Calculated properties

Compound; Symmetry; Case; expt.; Functional; Result
skutterudite IrAs3; -; at 300 K; thermal conductivity 9 W/(m K) (skutterudite, 300 K); r2SCAN; "lattice thermal conductivity (kL) 25 W/m·K; lattice contribution to the thermal conductivity with 100 nm grains 8.7 W/m·K; thermal diffusivity due to phonons 13 mm²/s; percentage contribution of four-phonon processes to the scattering of heat-carrying phonons 2; 100 × κC/(κP + κC) 1"
gamma-BaP2O6; -; at 600 K; -; r2SCAN; "b-axis lattice thermal conductivity 1.3 W/m·K; lattice part of the thermal conductivity along c 0.84 W/m·K"
SrHf4(PO4)6; R-3; at 300 K; -; r2SCAN; "lattice thermal conductivity (kL) 1.3 W/m·K; isotopically pure κph 1.3 W/m·K; lattice contribution to the thermal conductivity with 100 nm grains 1.1 W/m·K; thermal diffusivity due to phonons 0.67 mm²/s; mode-heat-capacity-weighted average anharmonic linewidth as a percentage of frequency 3.1"
CuCrF6; R-3; at 600 K; -; r2SCAN+U; "lattice thermal conductivity along the a axis 5.4 W/m·K; b-axis lattice thermal conductivity 5.4 W/m·K; lattice part of the thermal conductivity along c 8.2 W/m·K"
NaLa2(CO3)3F; P-6m2; at 300 K; -; r2SCAN; lattice part of the thermal conductivity along c 2.9 W/m·K
NaCuC2; P4/mmm; at 300 K; -; r2SCAN; "lattice thermal conductivity (kL) 17 W/m·K; isotopically pure κph 17 W/m·K; lattice contribution to the thermal conductivity with 100 nm grains 13 W/m·K; thermal diffusivity due to phonons 8.8 mm²/s; mode-heat-capacity-weighted average anharmonic linewidth as a percentage of frequency 2.7"
Y3Al3Cr2O12; Ia-3d; at 300 K; -; r2SCAN+U; "lattice thermal conductivity (kL) 10 W/m·K; lattice contribution to the thermal conductivity with 100 nm grains 4.9 W/m·K; thermal diffusivity due to phonons 3.8 mm²/s"
α-BaB2O4; -; at 300 K; thermal conductivity 1.65 W/(m K) (single crystal, along c, 300 K, steady-state axial heat flow); r2SCAN; "lattice thermal conductivity (kL) 1.7 W/m·K; isotopically pure κph 1.7 W/m·K; lattice contribution to the thermal conductivity with 100 nm grains 1.3 W/m·K; thermal diffusivity due to phonons 0.96 mm²/s; mode-heat-capacity-weighted average anharmonic linewidth as a percentage of frequency 3.1"